Within WC, Ba₂O₆PbSn (C2/m) is found to have a theoretical lowest direct bandgap of 0.453 eV.

AsLuO₈PY (I4̄m2) was studied in DFT (PBEsol), where its theoretical lowest direct bandgap equals 4.276 eV.

Within B1WC, KLiCdS2 (I-4m2) is found to have a theoretical lowest direct bandgap of 2.888 eV.

ordered In₂Se₂.₅S₀.₅ (Cm) (-1.2% uniaxial strain along [010]) was studied in r2SCANh, where its theoretical lowest direct bandgap equals 1.605 eV.

CaMg₃Se₄ (Cm) (-2.4% uniaxial strain along [010]) was studied in HSE06 hybrid DFT, where its theoretical lowest direct bandgap equals 3.555 eV.

AlCdPSe (R3m) was studied in r2SCAN meta-GGA, where its theoretical lowest direct bandgap equals 1.963 eV.

InGa5P4As2 (P3m1) (on the lattice of InAl5P4As2) was studied in GW (G0W0 from PBEsol), where its theoretical lowest direct bandgap equals 1.074 eV.

Within HSEsol, ordered Al₀.₅In₀.₅P₀.₂₅As₀.₂₅Sb₀.₅ (Fmm2) (-1% uniaxial strain along [100]) is found to have a theoretical lowest direct bandgap of 0.843 eV, a strain energy per atom of 0.773 meV per atom and a uniaxial stress (tension positive) of -0.916 GPa.

Cd₄Se₅TeZn₂ (P3m1) (at 0.5 GPa) was studied in r2SCAN+rVV10, where its theoretical lowest direct bandgap equals 0.298 eV.

Within HSE06 hybrid DFT, FeHfIrTl (F4̄3m) (remark: doubtful) is found to have a theoretical lowest direct bandgap of 0.420 eV.

wurtzite gallium antimonide was studied in r2SCAN+SOC, where its theoretical lowest direct bandgap equals 0.165 eV. In experiments on GaSb (P63mc), the band gap is 0.84 eV (nanostructure, monochromated valence EELS onset).

CuGa₂LiS₂Se₂ (C2) (+2.4% biaxial strain in the (010) plane, other dimensions held) was studied in DD-RSH-CAM, where its theoretical lowest direct bandgap equals 2.959 eV.

BaP₂S₈Ti (P3̄) (+1.5% biaxial strain in the (0001) plane) was studied in DD-RSH-CAM, where its theoretical lowest direct bandgap equals 1.923 eV.

Within mBJ+SOC, TlAlPAs (R3m) is found to have a theoretical lowest direct bandgap of 0.677 eV.

Ba2GaTaO6 (Fm-3m) was studied in HSE06 hybrid DFT, where its theoretical lowest direct bandgap equals 5.491 eV.

SnBr₄ (tin tetrabromide) (I4̄2m) was studied in M06-SX, where its theoretical lowest direct bandgap equals 4.404 eV.